First-principles data

When A-type Y2O3 [P-3m1] is calculated with MACE-MPA-0+D3(BJ) (machine-learned potential), the V/N is 13.6 Å^3/atom. Experimentally, Y2O3 (Ia-3) has a volume of 14.87 Å³/atom (diffraction).

We ran r2SCAN on cubic CuZn₃Te₄ [P4̄3m, cubic] ((110) in-plane biaxial strain of -2%) and found that its V/N is 26.9 Å^3/atom.

We ran HSE06 on tetragonal CrCoPt₂ [P4/mmm, tetragonal] (remark: doubtful: the cell isn't fully relaxed) and found that its V/N is 14.3 Å^3/atom. When CrCoPt2 (P4/mmm) is measured, the volume is 13.66 Å³/atom (diffraction).

When cubic Mg₃NP [Pm3̄m, cubic] is calculated with TM, the V/N is 14.2 Å^3/atom.

When 1T-tantalum(IV) sulfide is calculated with r2SCAN+D3(BJ), the V/N is 19.3 Å^3/atom. Experimentally, TaS2 (Fmm2) has a volume of 35.06 Å³/atom (diffraction).

We ran PET-OMAD-S (machine-learned potential) on CuPt-ordered Ga₀.₅Al₀.₅As (under an applied pressure of 0.5 GPa) and found that its V/N is 22.7 Å^3/atom.

We ran MACE-MPA-0 (machine-learned potential) on orthorhombic Ta₄Nb₄MnFe [Cmmm, orthorhombic] (+2.4% axial strain in the [010] direction) and found that its V/N is 16.9 Å^3/atom.

When cubic La₆Sn₂ON [Fm3̄m, cubic] is calculated with r2SCAN, the V/N is 26.3 Å^3/atom.

We ran BLYP on orthorhombic ordered CaTe₀.₂Se₀.₈ [Immm, orthorhombic] and found that its V/N is 28.9 Å^3/atom.

We ran HSE06 on orthorhombic Cs₄BiAsSb₄ [Fmm2, orthorhombic] and found that its V/N is 49.7 Å^3/atom.

When trigonal SrRu₂O₆ [P3̄1m, trigonal] ((101̄0) in-plane biaxial strain of +1.6%) is calculated with HISS (remark: doubtful: the cells may differ in a second way, such as a distortion that only some of them made, so their differences needn't come from the stated change), the V/N is 13.5 Å^3/atom.

We ran LDA on trigonal Mg₃Hg₂ZnTe₆ [P3m1, trigonal] and found that its V/N is 32.6 Å^3/atom.